{"compound": "SnAu2SbBi2", "space_group": "#8", "method": "HSE06", "remark": "doubtful: it relaxed to a cell whose proportions differ from the given one's by over 8%", "density of states N(E) averaged over approximately EF ± 0.2 eV [states/eV per atom]": 0.285}
{"compound": "Ti5Mo3", "space_group": "#123", "system": "under uniaxial strain of -1.5% in the [001] direction", "method": "r2SCAN", "volume [Å³/atom]": 16.2}
{"compound": "ordered Ta0.375Nb0.625N", "space_group": "#187", "system": "P-6m2 configuration, 6% heteroatomic pairs", "method": "r2SCAN", "D_calc [g/cc]": 10.71, "average nearest-neighbor distance [Å]": 2.227, "lattice parameter a [Å]": 2.948, "lattice constant c [Å]": 23.05}
{"compound": "W2TiMoS8", "space_group": "#156", "system": "+0.8% equibiaxial strain in (0001)", "method": "BEEF-vdW", "E(ε) − E(0) [meV atom⁻¹]": 1.707, "average in-plane stress (tensile positive) [GPa]": 1.857}
{"compound": "ordered In0.25Ga0.75S", "space_group": "#160", "method": "PET-OMAD-S+D3(BJ) (machine-learned potential)", "K0 [GPa]": 41}
{"compound": "WCo4Rh4", "space_group": "#8", "system": "+1% equibiaxial strain in (100)", "method": "HSE06", "density of states N(E) averaged over approximately EF ± 0.2 eV [states/eV per atom]": 0.435, "spin polarization near the Fermi level [%]": -30.93, "largest single-site spin moment (m_max) [μB]": 2.243}
{"compound": "Li2C2N2TeSe", "space_group": "#156", "method": "r2SCAN", "ΔEf [eV atom⁻¹]": -0.26}
{"compound": "Li2Y2SiS6", "space_group": "Cc", "method": "HSE06", "volume [Å³/atom]": 22.1}
{"compound": "AgScSiSe4", "space_group": "#82", "method": "PET-OMAD-S (machine-learned potential)", "shear modulus (VRH average) [GPa]": 10.44, "VRH Young's modulus [GPa]": 28.47, "c11 [GPa]": 45.53, "c12 [GPa]": 34.90, "c13 [GPa]": 27.30, "c33 [GPa]": 43.57}
{"compound": "TiSe2", "space_group": "#166", "system": "at 2 GPa", "method": "rev-vdW-DF2", "density of states N(E) averaged over approximately EF ± 0.2 eV [states/eV per atom]": 0.343, "Fermi-surface average of vF [10⁵ m/s]": 4.024}
{"compound": "InSnBi", "space_group": "#107", "method": "SCAN+rVV10", "remark": "doubtful: it relaxed to a cell whose proportions differ from the given one's by over 8%", "ΔEf [eV atom⁻¹]": 0.13}
{"compound": "CO2", "space_group": "#225", "method": "rVV10", "volume [Å³/atom]": 7.9, "expt.": "CO2 (Pa-3): volume 14.82 Å³/atom (150 K, diffraction)"}